Simulation summary

CaGa₂Sb₂ in R3̄m, No. 166 by PET-MAD-S 1.6 (machine-learned potential) (remark: without LO-TO splitting) -> highest zone-center phonon 255 cm⁻¹
Pb2Pd in I4/mmm by rev-vdW-DF2 (remark: without LO-TO splitting) -> highest zone-center phonon 105 cm⁻¹
In3AlGa2As6 in P31m by DFT-r2SCAN (remark: without LO-TO splitting) -> highest zone-center phonon 337 cm⁻¹
Pt₃Si₇ in Im3̄m, No. 229 by SevenNet-0 (machine-learned potential) (remark: without LO-TO splitting) -> highest zone-center phonon 408 cm⁻¹
NiSbSe₄ in P2/m, No. 10 by PET-OMat-S (machine-learned potential) (remark: doubtful: it relaxed to a cell whose proportions differ from the given one's by over 8%; without LO-TO splitting) -> highest zone-center phonon 242 cm⁻¹
ordered GeTe₀.₂₅Se₀.₇₅ in R3m, No. 160 by DFT-PBEsol (remark: without LO-TO splitting) -> highest zone-center phonon 143 cm⁻¹
gamma-CuBr by DFT-PBEsol (remark: without LO-TO splitting) -> highest zone-center phonon 145 cm⁻¹; vs lab value: highest zone-centre phonon = 135 cm⁻¹ (77 K, inelastic neutron scattering)
Cs₂SnI₆ double perovskite, (001)-plane biaxial strain: -2% by DFT-r2SCAN (remark: without LO-TO splitting) -> highest zone-center phonon 162 cm⁻¹
ordered Cd₀.₅Zn₀.₅Se₀.₅Te₀.₅ in R3m, No. 160 by DFT-PBE (remark: without LO-TO splitting) -> highest zone-center phonon 195 cm⁻¹
ordered Mg₀.₂₅Zn₀.₇₅S₀.₇₅Te₀.₂₅ in P3m1, No. 156, uniaxial strain ∥ [112̄0]: +3%, transverse dimensions constant by MACE-MPA-0 (machine-learned potential) (remark: without LO-TO splitting) -> highest zone-center phonon 322 cm⁻¹
BiInO₂Te in I4mm, No. 107 by SevenNet-l3i5 (machine-learned potential) (remark: without LO-TO splitting) -> highest zone-center phonon 454 cm⁻¹
CuAu-ordered In₀.₅Ga₀.₅Sb in P4̄m2, No. 115 by DFT (LDA) (remark: without LO-TO splitting) -> highest zone-center phonon 205 cm⁻¹
HgF2 in Fm-3m, at 2.5 GPa by PBE+D3(BJ) (remark: without LO-TO splitting) -> highest zone-center phonon 247 cm⁻¹
YScN2 in P4/mmm by DFT-PBEsol (remark: without LO-TO splitting) -> highest zone-center phonon 527 cm⁻¹
hcp Ag, +0.5% strain applied along the [0001] axis by DFT-PBE (remark: without LO-TO splitting) -> highest zone-center phonon 156 cm⁻¹
layered LiNbO₂ by DFT-PBEsol (remark: without LO-TO splitting) -> highest zone-center phonon 704 cm⁻¹
BaCaTi2O6 in P4/mmm, +1.5% biaxial strain in the (001) plane, other dimensions held by PET-MAD-S 1.6+D3(BJ) (machine-learned potential) (remark: without LO-TO splitting) -> highest zone-center phonon 764 cm⁻¹
wurtzite CdSe in P63mc, +3% uniaxial strain along [0001] by DFT-r2SCAN (remark: without LO-TO splitting) -> highest zone-center phonon 177 cm⁻¹
Ba2PbSnO6 in Fm-3m by DFT-PBE (remark: without LO-TO splitting) -> highest zone-center phonon 659 cm⁻¹
2H-WSe₂, -4.5% strain applied along the [0001] axis by PBE+D3(BJ) (remark: without LO-TO splitting) -> highest zone-center phonon 310 cm⁻¹; vs lab value: unstrained WSe2 (P63/mmc): highest zone-centre phonon = 310 cm⁻¹ (resonant Raman scattering)
Sn3C5Si4 in P3m1 by PET-MAD-S 1.6 (machine-learned potential) (remark: without LO-TO splitting) -> highest zone-center phonon 1491 cm⁻¹
Mg₂TiGeO₆ in R3, No. 146 by MACE-MPA-0+D3(BJ) (machine-learned potential) (remark: without LO-TO splitting) -> highest zone-center phonon 701 cm⁻¹
PbTaO₃ in Pm3̄m, No. 221 by MACE-MPA-0 (machine-learned potential) (remark: without LO-TO splitting) -> highest zone-center phonon 399 cm⁻¹
LaSc₄InN₆ in C2/m, No. 12 by MACE-MPA-0+D3(BJ) (machine-learned potential) (remark: without LO-TO splitting) -> highest zone-center phonon 609 cm⁻¹